DFT results

Within DFT-HSE06, a neutral Zr vacancy in Hf3ZrO8 (Pm) (48-atom cell) is found to have a calculated largest energy gap near the Fermi level of 2.624 eV, a calculated gap between the highest occupied and lowest unoccupied levels of 0.176 eV, a total magnetic moment per cell of 4 μ_B and a maximum local spin moment of 0.889 μ_B. Within DD-r²SCANH, Ta substituting for W in Mg3WN4 (Pmn21) (1 in 4) (remark: doubtful: the run may have ended in a false, metastable or unconverged electronic or spin state) is found to have a calculated largest energy gap near the Fermi level of 4.239 eV, a calculated gap between the highest occupied and lowest unoccupied levels of 0.000 eV and a maximum local spin moment of 0.207 μ_B. Experiment gives undoped BiTaO4 (P-1) a band gap of 3.06 eV (powder, UV-vis diffuse reflectance). Within DSH, Fe substituting for Ta (site 2 of 2) in BiTaO4 (P-1) (25% Fe) is found to have a calculated largest energy gap near the Fermi level of 2.762 eV, a calculated gap between the highest occupied and lowest unoccupied levels of 2.762 eV, a total magnetic moment per cell of 5 μ_B and a maximum local spin moment of 4.357 μ_B. Zn25Fe2Se27 (Imm2) (dopants close together) was studied in HISS, where its calculated largest energy gap near the Fermi level equals 2.798 eV, its calculated gap between the highest occupied and lowest unoccupied levels equals 2.798 eV, its total magnetic moment per cell equals 8 μ_B and its maximum local spin moment equals 3.589 μ_B.